Computed values

- NbMoS<sub>4</sub> (P-6m2, hexagonal), (0001) plane strained biaxially by +1%: DFT (LDA) cell volume per atom 17.8 Å3/atom
- Ba2SrZr3O9 (Pmm2): SevenNet-l3i5 (machine-learned potential) cell volume per atom 15.2 Å3/atom
- pirquitasite (silver zinc tin sulfide) (I-4, tetragonal): DFT (LDA) cell volume per atom 21.6 Å3/atom
- Y<sub>3</sub>AlAs<sub>4</sub> (P3m1, trigonal), 8 GPa: DFT (LDA) (remark: doubtful: the cell's symmetry or starting geometry may have kept it from a lower structure) cell volume per atom 24.4 Å3/atom
- AlBP<sub>2</sub> (R3m, rhombohedral): PW91 cell volume per atom 16.4 Å3/atom
- lanthanum hexaboride (Pm-3m, cubic): PBEsol+SOC cell volume per atom 10.1 Å3/atom [experimental value: volume = 10.26 Å³/atom (diffraction)]
- ZrTaNbN<sub>3</sub> (Amm2, orthorhombic), -0.75% uniaxial deformation along [100]: DFT-PBEsol cell volume per atom 10.8 Å3/atom
- Pb<sub>2</sub>SeTe (R3m, rhombohedral): DFT-r2SCAN cell volume per atom 41.8 Å3/atom
- C<sub>3</sub>Hf<sub>3</sub>N<sub>8</sub> (Imm2, orthorhombic): PET-OMAD-S (machine-learned potential) cell volume per atom 10.1 Å3/atom
- TiGeSi (C2/c), +0.8% biaxial strain in the (001) plane: PET-MAD-S 1.6 (machine-learned potential) cell volume per atom 15.0 Å3/atom
- AlIn<sub>3</sub>N<sub>4</sub> (Cm, monoclinic): GFN1-xTB (tight binding) cell volume per atom 16.1 Å3/atom
- CsH<sub>2</sub>PO<sub>3</sub>Te (Cm, monoclinic): MACE-MPA-0 (machine-learned potential) cell volume per atom 20.6 Å3/atom